{"formula": "NaLiCu2Se2", "sg": "P4mm", "case": "-3% uniaxial strain along [001]", "xc": "DFT (PBEsol)", "calculated energy gap [eV]": 0.4}
{"formula": "monoclinic WPtTe4", "sg": "P2/m", "xc": "rVV10", "lowest Γ-point phonon frequency excluding acoustic modes (imaginary reported as negative) [cm-1]": 48.19}
{"formula": "rhombohedral cobalt monoaluminide", "sg": "R-3m", "case": "+1% biaxial strain in the (0001) plane", "xc": "DFT (PBE)", "mean Fermi speed [10⁵ m/s]": 2.621, "spin polarisation in the vicinity of the Fermi level [%]": -44.14, "maximum spin magnetic moment on a single atom [Bohr magnetons]": 1.427, "strain energy per atom [meV per atom]": 2.111, "mean in-plane normal stress in the tension-positive convention [GPa]": 2.631}
{"formula": "ScAlN2", "sg": "P-3m1", "case": "+0.75% biaxial strain in the (0001) plane", "xc": "DFT (PBEsol)", "V/N [Å3/atom]": 10}
{"formula": "cubic CsSnBr3", "sg": "Pm-3m", "case": "+2.4% biaxial strain in the (111) plane, other dimensions held", "xc": "DFT (PBEsol)", "m_e* [m₀]": 0.10}
{"formula": "CrTiWN3", "sg": "P3m1", "xc": "DFT (r2SCAN)", "remark": "doubtful: it includes the strain energy of another functional's geometry", "formation energy from the elements [eV/atom]": -0.7}
{"formula": "trigonal HgCd3S2Se2", "sg": "P3m1", "xc": "GW (G₀W₀@PBEsol)", "calculated lowest direct band-gap energy E_dir [eV]": 0.755}
{"formula": "monoclinic YScSi2O7", "sg": "C2", "case": "-1% biaxial strain in the (001) plane", "xc": "PET-OMAD-S (machine-learned potential)", "V/N [Å3/atom]": 12}
{"formula": "InS", "case": "sheet, +1.6% uniaxial strain in its plane, at right angles to a shortest lattice vector", "xc": "hybrid DFT (HSE06)", "calculated energy gap [eV]": 2.5}
{"formula": "rutile SnO2", "sg": "P42/mnm", "case": "-1.6% biaxial strain in the (001) plane", "xc": "rigid-ion Morse (force field)", "strain energy per atom [meV per atom]": 7.986, "mean in-plane normal stress in the tension-positive convention [GPa]": -6.849}
{"formula": "monoclinic PdNi3GeSi3", "sg": "Pm", "xc": "PET-OMat-S (machine-learned potential)", "V/N [Å3/atom]": 13}
{"formula": "antimony tritelluride", "case": "2D sheet", "xc": "PBE+D4", "average in-plane Young's modulus of the sheet [N/m]": 59.43}
{"formula": "monoclinic Sc3AlN4", "sg": "C2/m", "xc": "GLLB-SC", "m_e* [m₀]": 0.38}
{"formula": "tetragonal Ba2ZrTiO6", "sg": "P4/mmm", "case": "at 4 GPa", "xc": "DFT (PBEsol)", "(V − V_0)/V_0 [%]": -2.199}
{"formula": "monoclinic MgSn5O6", "sg": "Cm", "xc": "DFT (r2SCAN)", "m_e* [m₀]": 0.33}
{"formula": "tetragonal LaGdCuO4", "sg": "I4mm", "case": "+1.5% biaxial strain in the (001) plane, other dimensions held", "xc": "DFT (PBE)", "net magnetization [μB/atom]": 1.0}
{"formula": "monoclinic Na2H2OS", "sg": "Pm", "case": "+1.6% uniaxial strain along [001]", "xc": "DFT (LDA)", "longest center-to-vertex distance in the O coordination polyhedron [Å]": 0.979, "strain averaged over the two transverse directions [%]": -0.557}
{"formula": "molybdic oxide", "case": "2D sheet", "xc": "DFT (LDA)", "orientationally averaged effective hole mass (harmonic average) [m₀]": 1.141}
{"formula": "Pt3IrAl4", "sg": "R3", "case": "+2% uniaxial strain along [0001]", "xc": "DFT (PBE)", "V/N [Å3/atom]": 15}
{"formula": "α-quartz SiO2", "sg": "P3221", "case": "-1.2% biaxial strain in the (10-10) plane", "xc": "vdW-DF-cx", "V/N [Å3/atom]": 12, "experiment": "unstrained SiO2 (P3221): volume = 12.55 Å³/atom (diffraction)"}
{"formula": "Ga6P2As3Sb", "sg": "Cm", "xc": "DFT (PBEsol)", "remark": "doubtful: the gap is so narrow that the bands may be inverted", "m_e* [m₀]": 0.04}
{"formula": "cubic RbNbF3", "sg": "Pm-3m", "case": "at 12 GPa", "xc": "DFT (LDA)", "near-Fermi-level density of states (DOS, window half-width ≈ 0.2 eV) [states/eV per atom]": 0.993}
{"formula": "trigonal GeSi5C6", "sg": "P31m", "case": "+1% biaxial strain in the (10-10) plane", "xc": "DFT (LDA)", "V/N [Å3/atom]": 10}
{"formula": "hexagonal RuMoN2", "sg": "P-6m2", "xc": "PET-OMat-S (machine-learned potential)", "formation energy from the elements [eV/atom]": 0.1}